| formula | symmetry | case | functional | result | experiment |
|---|---|---|---|---|---|
| wurtzite InN | P63mc, No. 186 | - | DFT (r2SCAN) | length of lattice vector a 3.551 Å; c-axis length 5.727 Å; ρ 6.840 g cm⁻³; mean distance to the closest neighbouring atom 2.163 Å; In–neighbour distance averaged over the 4 closest atoms 2.166 Å | a = 3.548 Å (hexagonal, unstrained), density = 6.88 g/cm³ (hexagonal, 298 K) |
| chalcopyrite CuInS2 | - | scandium dopant on an indium site, 1 in 8 | DFT-PBE | length of lattice vector a 5.570 Å; c-axis length 11.23 Å; ⟨dNN⟩ (dopant site, 4-fold coordination) 2.478 Å; relative change in mean atomic volume -0.417 % | - |
| LaPt5 | P6/mmm | Ba substituting for La, 16.7% Ba | DFT (r2SCAN) | length of lattice vector a 5.445 Å; c-axis length 4.393 Å; ⟨dNN⟩ (dopant site, 18-fold coordination) 3.409 Å; relative change in mean atomic volume 0.569 % | - |
| rhombohedral CdHgSSe | R3m, No. 160 | - | DFT-PBE | length of lattice vector a 4.314 Å; c-axis length 21.15 Å | - |
| orthorhombic MnNiCl4 | Cmmm, No. 65 | gold dopant on a nickel site, 1 in 4 | DFT-PBE | length of lattice vector a 8.261 Å; b-axis lattice constant 8.444 Å; c-axis length 3.679 Å; ⟨dNN⟩ (dopant site, 6-fold coordination) 2.611 Å; relative change in mean atomic volume 3.129 % | - |
| tetragonal In2PAs | P-4m2, No. 115 | - | DFT (LDA) | length of lattice vector a 4.185 Å; c-axis length 11.80 Å | - |
| rhombohedral CrCl3 | R-3 | - | r2SCAN+rVV10 | length of lattice vector a 5.960 Å; c-axis length 17.23 Å; ρ 2.975 g cm⁻³; mean distance to the closest neighbouring atom 2.345 Å; avg. interlayer spacing 5.745 Å | a = 5.947, c = 17.26 Å (rhombohedral, powder, 100 K, hexagonal setting, neutron diffraction); CrCl3 (hexagonal): density = 2.87 g/cm³ (298 K) |
| Na3As-type Na3Sb | - | - | DFT (r2SCAN) | length of lattice vector a 5.327 Å; c-axis length 9.491 Å | a = 5.36, c = 9.5 Å (α, hexagonal) |